We ran LDA on rock-salt hafnium nitride [Fm-3m, cubic] and found that its volume is 11.1 Å³ per atom. In experiments on HfN (Fm-3m), the volume is 11.53 Å³/atom (diffraction). When a (010) slab of monoclinic ordered LiGa0.5Al0.5O2 [C2/m, monoclinic] (slab thickness = 5.7 Å) is calculated with PBE+D3, the ionization potential is 6.11 eV. When a (110) slab of copper(II) selenide (t ≈ 8 Å, outermost Se atoms replaced with O) is calculated with r²SCAN, the density of states within about 0.2 eV of the Fermi level is 0.871 states/eV per atom. When orthorhombic ordered Ta0.5Nb0.5As0.5P0.5 [Imm2, orthorhombic] is calculated with PBE, the density of states within about 0.4 eV of the Fermi level is 0.220 states/eV per atom. We ran PBE+D3 on CuAu3 [Pm-3m] (remark: doubtful) and found that its density of states within about 0.2 eV of the Fermi level is 0.241 states/eV per atom. When In substituting for Ge in GeSiC2 [P-4m2] (1 in 8) is calculated with LDA (remark: doubtful), the net spin moment of the cell is 0.359 μB and the largest spin moment on one atom is 0.043 μB. We ran PET-MAD-S 1.6+D3(BJ) (machine-learned potential) on a 2D sheet of hexagonal ordered GaTe0.5Se0.5 [P6_3mc, hexagonal] (layer number N = 1) and found that its energy of formation is -0.47 eV per atom. When neutral V_K in orthorhombic potassium chloride [Immm, orthorhombic] (biaxial ε∥ = -1% on (110), 32 atoms/cell) is calculated with PBEsol, the net spin moment of the cell is 0.962 μB and the largest spin moment on one atom is 0.105 μB. We ran PBEsol on a (001) slab of bcc indium (slab thickness = 9.3 Å) and found that its surface energy is 0.52 J/m². When In (I4/mmm) is measured, the mean surface energy is 0.63 J/m² (generally measured just below melting point). When neutral Ga_In in tetragonal ordered In0.5Ga0.5Se [P4/mmm, tetragonal] (periodic cell with 32 atoms) is calculated with PBEsol, the density of states within about 0.4 eV of the Fermi level is 0.392 states/eV per atom. When a 2D sheet of monoclinic ordered MoSe1.4Te0.6 [Cm, monoclinic] (layer number N = 1) is calculated with PET-OMAD-S+D3(BJ) (machine-learned potential), the cleavage energy is 0.89 J/m². When BaLiAgGeSe4 [I-4] is calculated with HSE06, the theoretical band gap is 1.53 eV. We ran vdW-DF-cx on tetragonal O8Pb5Zn3 [P4mm, tetragonal] and found that its theoretical widest gap near the Fermi level is 0.499 eV and its theoretical gap between filled and empty levels is 0.499 eV. We ran PBEsol on a (0001) slab of hexagonal chromium disilicide [P6_422, hexagonal] (slab thickness = 6.3 Å) and found that its surface energy is 2.18 J/m². When a (100) slab of cubic germanium telluride [Fm-3m, cubic] (slab thickness = 12.0 Å) is calculated with PBEsol, the mean distance to the nearest neighbour is 2.748 Å, the distance between the film's outermost nuclei is 8.989 Å and the shortest distance between two atoms is 2.732 Å. When a (100) slab of tetragonal LiO6ReSr2 [I4/m, tetragonal] (slab thickness = 5.5 Å) is calculated with MACE-MPA-0 (machine-learned potential), the surface energy is 0.91 J/m².